orthorhombic SrAgIn (#44), biaxially strained by -2.25% in the (001) plane by r2SCAN → lattice constant a 4.864 Å, lattice parameter b 7.816 Å, unit cell dimension c 8.513 Å, density 6.369 g/cm^3, ⟨dNN⟩ 3.029 Å, smallest first-neighbour distance of silver 2.845 Å; vs experiment: SrAgIn (Imm2): a = 4.959, b = 7.947, c = 8.519 Å (X-ray diffraction, on the paper's own axes)
rhombohedral B₅P₃AsSb (#160) by MS1 → harmonic mean of the directional hole effective masses 0.321 mₑ
cubic MgLaCu₂ (#225), biaxially strained by +2.4% in the (111) plane by r2SCAN → lattice constant a 6.927 Å, density 5.812 g/cm^3, ⟨dNN⟩ 2.803 Å, smallest first-neighbour distance of magnesium 2.742 Å, longest Mg bond length in the first coordination shell 3.086 Å, (111) out-of-plane strain -2.657 %
inverse perovskite Sr₃NSb, -3% biaxial strain parallel to (001), zero out-of-plane strain by SevenNet-l3i5 (machine-learned potential) → E_strain 20.21 meV/atom, average of the two in-plane principal stresses (tension taken as positive) -4.078 GPa
monoclinic Ir₂Ag₅ (#12) by PBEsol → volume per atom 16.0 Å3/atom
trigonal Cd₃Cu₃S₂Se₄ (#164) by LDA (remark: doubtful) → DOS within ~0.4 eV of EF 0.361 states/eV per atom
tetragonal KTlH₂F₄ (#97) by HSE06 → lowest zone-center optical phonon frequency (negative if imaginary) 64.12 cm⁻¹
LaSeS (Cm) by r2SCAN → Γ-point frequency of the computational cell's topmost phonon branch 399.4 cm⁻¹, energy relative to the composition-weighted average of LaSe₂ and LaS₂ in their Immm forms 15.41 meV/atom
triclinic AgPbAsO₄ (#2) by r2SCAN (remark: without LO-TO splitting) → highest optical phonon frequency at Γ 805 cm⁻¹
B-V₂O₅ (#15) by PBE0 → Γ-point frequency of the computational cell's topmost phonon branch 1025 cm⁻¹
tetragonal Ba₃ZnN₂O (#123) by r2SCAN → formation enthalpy -1.25 eV per atom
ScYAl2N4 (P2/m) by HSE06 → formation enthalpy -1.49 eV per atom
cubic CdSe (#216), -2.4% uniaxial deformation along [111] by DD-r²SCANH → calculated minimum direct band gap 1.468 eV; vs experiment: unstrained CdSe (zincblende, F-43m): band gap 1.7 eV (300 K)
rhombohedral Li₃BaSr₂P₃ (#155) by PBEsol → harmonic mean of the directional hole effective masses 0.200 mₑ, polycrystalline shear modulus in the Voigt-Reuss-Hill approximation 28.73 GPa, Young's modulus E in the Hill approximation 70.72 GPa, Γ-point frequency of the computational cell's topmost phonon branch 418.8 cm⁻¹, energy relative to the composition-weighted average of LiSrP and LiBaP in their P-6m2 forms 6.369 meV/atom, polycrystalline Poisson's ratio ν (Hill average) 0.231
Hf4Co (I4/m), at 6 GPa by HSE06 → calculated Eg 0.00 eV
Cu3AuInSn (P3m1) by PBEsol (remark: doubtful: the cell is unstable against strain in DFT) → stiffness matrix element C11 128.9 GPa, stiffness matrix element C12 129.9 GPa, stiffness matrix element C13 80.01 GPa, stiffness matrix element C33 180.7 GPa, stiffness matrix element C44 2.98 GPa
tetragonal MgPd₂Cu (#123) by r2SCAN → DOS within ~0.2 eV of EF 0.211 states/eV per atom, mean Fermi velocity ⟨vF⟩ 8.170 10⁵ m/s, polarization-averaged intraband plasma energy 5.430 eV, Drude plasma frequency for light polarized in the basal plane 5.653 eV, intraband plasma energy for polarisation parallel to the c axis 4.956 eV, ρ0λ averaged over transport directions 15.89 10⁻¹⁶ Ω m²
LiScSn2O6 (R3), -1.2% uniaxial strain along [0001] by rigid-ion Morse (force field) (remark: without LO-TO splitting) → highest optical phonon frequency at Γ 801 cm⁻¹
SrNiRuGe2 (I-4m2) by PBEsol → formation enthalpy -0.52 eV per atom
α-Hf by TPSS → basal-plane ρλ 15.18 10⁻¹⁶ Ω m², product of resistivity and electron mean free path along the c direction 11.49 10⁻¹⁶ Ω m²
monoclinic FeC₂N₂SeS (#8) by r2SCAN (remark: not the ground state; doubtful: it includes the strain energy of another functional's geometry) → energy relative to the composition-weighted average of FeC₂N₂S₂ and FeC₂N₂Se₂ in their C2/m forms 1.984 meV/atom
cubic CsTcF₆ (#225) by rVV10 → formation enthalpy -2.39 eV per atom
cubic Ti₂NbAu (#225) by SevenNet-0 (machine-learned potential) → compression modulus 152 GPa
Sr2BeP2 (Cmc21) by PET-OMat-S (machine-learned potential) → volume per atom 24.8 Å3/atom